## trigonal HgCdS2 [P3m1, No. 156]
CHGNet 0.3.0 (machine-learned potential) results
cell volume per atom: 26.6 Å³ per atom

## Ge9SnSi2 [Cm], +3% uniaxial strain along [010]
DFT (r2SCAN) results
cell volume per atom: 23.6 Å³ per atom

## monoclinic IrTaO4 [P21/c, No. 14], P = 10 GPa
r2SCAN+D3(BJ)-ATM results
cell volume per atom: 9.9 Å³ per atom

## TbCdAs [P-6m2]
DFT-PBEsol results
cell volume per atom: 22.5 Å³ per atom

## LiSbS2 [I41/amd]
DFT-PBEsol results
cell volume per atom: 19.6 Å³ per atom

## rhombohedral GaIn3Se2S2 [R3m, No. 160], +1% (0001) biaxial strain
MACE-MPA-0+D3(BJ) (machine-learned potential) results
cell volume per atom: 27.5 Å³ per atom

## orthorhombic SnTiS4 [Imma, No. 74]
DFT-PBEsol results
cell volume per atom: 21.1 Å³ per atom

## C14 Zn2Ti [P63/mmc, No. 194], -1.5% (0001) biaxial strain
BLYP results
cell volume per atom: 15.0 Å³ per atom
measured: unstrained Zn2Ti (P63/mmc): volume = 15.19 Å³/atom (diffraction)

## CuZnSe2 [R3m]
DFT-PBEsol results
cell volume per atom: 21.0 Å³ per atom

## 24R-SiC [R3m]
GFN1-xTB (tight binding) results
cell volume per atom: 11.3 Å³ per atom
measured: volume = 10.37 Å³/atom (24-layer polytype, diffraction)

## tetragonal MgCl2 [P42/mnm, No. 136], +1% (001) biaxial strain
MACE-MPA-0 (machine-learned potential) results
cell volume per atom: 22.8 Å³ per atom
measured: unstrained MgCl2 (P-3m1): volume = 22.68 Å³/atom (diffraction)

## orthorhombic TaNaO3 [Pnma, No. 62], +1% [001] uniaxial strain
DFT-PBE results
cell volume per atom: 12.2 Å³ per atom
measured: unstrained TaNaO3 (Pnma): volume = 12.54 Å³/atom (diffraction)

## WS3 [Cmcm]
DFT-PBE results
cell volume per atom: 43.4 Å³ per atom

## trigonal Hf3Sr2BaO9 [P-3m1, No. 164]
PET-OMat-S (machine-learned potential) results
cell volume per atom: 14.4 Å³ per atom

## monoclinic GaFe2As [P21, No. 4], +2% (001) biaxial strain
MACE-MPA-0 (machine-learned potential) results
cell volume per atom: 13.2 Å³ per atom

## tetragonal TiBi2HgO6 [P4mm, No. 99]
PET-OMat-S+D3(BJ) (machine-learned potential) results
cell volume per atom: 15.3 Å³ per atom